Computed values

mBEEF gives rubidium indium scandium sulfide (Rb2InScS4) in No. 10 (with the lattice vectors of Rb2YScS4) a calculated energy gap of 2.00 eV.

PET-OMAD-S (machine-learned potential) gives magnesium lanthanum silver phosphide (MgLaAgP2) in No. 156 a bulk modulus K of 75 GPa.

PET-OMat-S (machine-learned potential) gives ZrAg5 intermetallic in No. 65 (with the lattice vectors of ZrPd5) a lowest Γ-point phonon frequency excluding acoustic modes (imaginary reported as negative) of 124.5 cm⁻¹.

In the lab, InP (P63mc) shows a band gap of 1.42 eV (nanostructure, 300 K, photoluminescence). r²SCAN predicts that wurtzite indium phosphide (+1.5% [11-20]/[0001] shear strain) has a calculated minimum vertical band gap of 1.083 eV.

GGA-PBEsol predicts that strontium barium oxide (SrBaO4) in No. 12 has a calculated minimum vertical band gap of 2.294 eV.

Measurements on unstrained SnSe2 (CdI2 type (C6), P-3m1) find a smallest direct gap of 1.62 eV (direct transition, optical absorption). HSE12s predicts that 1T-tin diselenide (+1.5% (0001) biaxial strain) has a calculated minimum vertical band gap of 1.551 eV.

In experiments on unstrained BaTiO3 (tetragonal, P4mm), the smallest direct gap is 3.05 eV (single crystal, 298 K, from k^2 extrapolation, optical absorption edge). HSE gives tetragonal perovskite BTO (-0.8% (110) biaxial strain) a calculated minimum vertical band gap of 3.657 eV.

r²SCAN predicts that YHfAs in P4/nmm has an electrical resistivity at 300 K of 37.7 μΩ·cm.

rVV10 gives Rh5Zn intermetallic in No. 123 (+1.6% (001) biaxial strain) an electronic density of states near the Fermi level (within about 0.2 eV) of 1.452 states/eV per atom, a strain energy per atom of 6.139 meV atom⁻¹ and an average in-plane stress (tensile positive) of 4.047 GPa.

HSE gives Heusler Co2MnSb in No. 225 (at a pressure of 3 GPa) a lowest Γ-point phonon frequency excluding acoustic modes (imaginary reported as negative) of 201.4 cm⁻¹.

SCAN gives ZrTa2SiC2 in No. 186 a calculated energy gap of 0.00 eV.

PET-OMat-S (machine-learned potential) gives Zr2GeN in No. 194 a bulk modulus K of 152 GPa.

HSEsol gives MgYAg2 intermetallic in No. 123 an electronic density of states near the Fermi level (within about 0.4 eV) of 0.462 states/eV per atom and a highest phonon frequency at q = 0 for the cell used in the calculation of 214.9 cm⁻¹.

GGA-PBEsol gives scandium indium gallium nitride (Sc2InGaN4) in No. 10 a volume of 11.1 Å³/atom.

rMS-RPBEl gives CaCuO2 in P4/mmm (+1.5% uniaxial strain along [110]) a volume of 12.3 Å³/atom.

GGA-PBEsol gives Sr3SSe2 in No. 71 an isotropic aggregate VS of 2.661 km s⁻¹ and a Debye temperature derived from elastic moduli of 286.4 K.